First-principles data

DFT (PBE) gives rhombohedral Mg6WSeO12 (R-3) (remark: doubtful: it includes the strain energy of another functional's geometry) a ΔHf of -2.2 eV per atom.
AM05 gives cubic ordered Mg0.75Cd0.25O (Pm-3m) ((111) biaxial strain, ε = -1.5%) an atomic volume of 10 Å3/atom.
DFT (r2SCAN) predicts that orthorhombic Ba3Ti2SnO9 (Cmmm) (uniaxially strained by +2.4% along [100]) has a hole eff. mass (directional harmonic avg.) of 1.263 m₀, a strain energy of 6.456 meV per atom and a stress along the uniaxial loading direction (positive for tension) of 6.460 GPa.
DFT (PBEsol) gives Cu4OCl2 (I4/mmm) an atomic volume of 14 Å3/atom.
rev-vdW-DF2 gives trigonal TaSn2Se6 (P-3m1) (remark: doubtful: it includes the strain energy of another functional's geometry) a ΔHf of -0.4 eV per atom.
DFT (PBEsol) gives orthorhombic aluminum orthotantalate (Cmmm) a hole eff. mass (directional harmonic avg.) of 1.569 m₀.
DFT (PBEsol) gives cubic ZrCu2Cd (Fm-3m) a density of states within about 0.2 eV of the Fermi energy of 0.369 states/eV per atom and an average Fermi velocity of 5.404 10⁵ m/s.
DFT (PBE) predicts that V2GaN MAX phase (uniaxially strained by -2% along [0001]) has an average transverse strain of 0.763 %.
DFT (PBEsol) gives monoclinic Ta3VS10 (Pm) (remark: without LO-TO splitting) a highest-frequency Γ mode without LO–TO splitting of 607 cm-1.
DFT (PBE) gives cubic Na3CuCl4 (P-43m) (remark: without LO-TO splitting) a highest-frequency Γ mode without LO–TO splitting of 206 cm-1.
PBE+rVV10L predicts that a sheet of CdGeI6 has a conduction band minimum below the vacuum level of 5.6 eV.
DFT (PBE) gives HfO2 (P42/nmc) (+2% biaxial strain in the (001) plane) an atomic volume of 12 Å3/atom. Measurements on unstrained HfO2 (P21/c) find a volume of 11.53 Å³/atom (diffraction).
DFT (PBEsol) gives YZrPt4 (F-43m) a density of states within about 0.2 eV of the Fermi energy of 0.606 states/eV per atom.
PET-OMat-S (machine-learned potential) predicts that cubic GeTiO4 (F-43m) has an atomic volume of 23 Å3/atom.
DFT (PBE) gives tetragonal Pb2ZrHfO6 (P4/mmm) (at a pressure of 3 GPa) a volume change of -1.788 %.
PET-MAD-S 1.6 (machine-learned potential) gives rhombohedral InAlB2As4 (R3m) (remark: without LO-TO splitting) a highest-frequency Γ mode without LO–TO splitting of 655 cm-1.